Computed values

| Formula | Symmetry | System | expt. | Functional | Remark | Result |
|---|---|---|---|---|---|---|
| ZrHf2S4Te2 | C2/m, No. 12 | sheet, 1L nanosheet | - | HSE06@PBE | - | calculated band gap 1.4 eV |
| ordered Hf0.5Zr0.5SiO4 | Cm, No. 8 | - | - | DFT-PBEsol | - | lattice constant a 12.12 Å; lattice constant b 3.741 Å; lattice constant c 6.438 Å |
| ZnHgCdTe3 (010) surface | Imm2, No. 44 | 6.7 Å thick layer | - | DFT-PBEsol | - | electron affinity 3.9 eV |
| Rb2SnO2 | P212121 | (100) surface, 8.8 Å film | - | r2SCAN+D3(BJ) | - | ionization energy 2.6 eV |
| zinc-blende GaSb | - | - | - | DFT-r2SCAN | - | volume 29 Å³/atom |
| YLuO3 | C2/m, No. 12 | - | - | DFT-r2SCAN | - | density 7.868 g/cm³; mean distance to the nearest neighbour 2.233 Å; lattice constant a 13.19 Å; lattice constant b 3.619 Å; lattice constant c 6.268 Å; β of the conventional cell 118.4 ° |
| SrHfMoO6 | F-43m | neutral Sr vacancy, 36-atom cell | - | DFT-PBE | - | largest spin moment on one atom 0.119 μB |
| Sc2Ge2Se2S3 | P3m1 | - | - | DFT (LDA) | doubtful: the cell and its end members may not have kept one structure | energy of mixing from Sc2Ge2Se5 and Sc2Ge2S5 in the P-3m1 structure 10.98 meV/atom |
| Al3B2P2As3 | R3m | (11-20) surface, 5.6 Å film | - | DFT-PBEsol | doubtful: it includes the strain energy of another functional's geometry | surface energy 0.9 J/m2 |
| ordered Ga0.5Al0.5P0.5Sb0.5 (11-20) surface | R3m, No. 160 | 6.1 Å thick layer | - | DFT-PBEsol | - | mean distance to the nearest neighbour 2.439 Å; distance between the film's outermost nuclei 4.771 Å; shortest distance between two atoms 2.319 Å |
| zinc-blende Si0.5Ge0.5 | - | Al dopant on a Si site, 1 out of 16 | - | DFT-PBEsol | - | lattice constant a 5.568 Å; mean distance from the doped site to its 4 nearest neighbours 2.454 Å; change in volume per atom 0.625 % |
| Ga2TeSe | R3m | sheet, 3 layers | GaTe0.5Se0.5 (alloy, monoclinic, C2/m): band gap 1.8 eV (nanostructure, photoluminescence) | DFT (LDA) | - | calculated smallest direct gap 0.612 eV |
| ordered In0.4Ga0.6P | Imm2, No. 44 | - | - | DFT-PBE | - | mean electron mass 0.07 m_e |
| Ni7Co2Mn3 | P2/m, No. 10 | neutral missing Ni atom (site 4 of 5), supercell of 24 atoms | - | DFT-r2SCAN | - | mean outward shift of the defect site's first shell of neighbours -0.013 Å; largest shift of a host atom 0.097 Å |
| ordered In0.25Ga0.25Al0.5N | Cm, No. 8 | - | - | r2SCAN+D4 | - | calculated widest gap near the Fermi level 2.210 eV; calculated gap between filled and empty levels 2.210 eV |
| LiF | I4/mmm, No. 139 | Cd dopant on a Li site, 1-in-16 doping, with +0.5% equibiaxial strain parallel to (001) | - | DFT-PBE | - | substitution energy 5.7 eV |
| AlLaSi | I4_1md, No. 109 | - | - | DFT-PBEsol | - | calculated gap between filled and empty levels 0.070 eV |
| W2CO (11-20) surface | P3m1, No. 156 | 4.4 Å thick layer | - | PET-OMAD-S (machine-learned potential) | - | surface energy 1.8 J/m2 |
| CoRhAl2 | P4/mmm | (110) surface, 6.2 Å film | - | SevenNet-0 (machine-learned potential) | - | surface energy 2.1 J/m2 |
| TiCrC2 | R-3m | (10-10) surface, 3.4 Å film | - | DFT-PBEsol | doubtful | density of states within about 0.2 eV of the Fermi level 0.844 states/eV per atom |
| ordered In0.5Ga0.5Se | R3m, No. 160 | - | - | DFT (LDA) | without LO-TO splitting | top optical phonon 274 cm-1 |
| TaHf2S5Se | Cm, No. 8 | sheet, 1L nanosheet | - | DFT-PBE | - | density of states within about 0.2 eV of the Fermi level 0.297 states/eV per atom |
| In2LaN3 | P-3m1, No. 164 | neutral N self-interstitial, supercell of 24 atoms | - | DFT-PBEsol | doubtful: the moment doesn't fit the electron count, so bands are partly filled on this k-mesh | calculated gap between filled and empty levels 0.000 eV |
| AuHf2 | - | (001) film, thickness of about 12 Å, with substitution of the outermost Hf by Mn | - | DFT-PBEsol | - | mean distance to the nearest neighbour 2.771 Å; height between the outermost atoms 8.689 Å; distance from a replaced site to the nearest atom of the rest of the film 2.681 Å |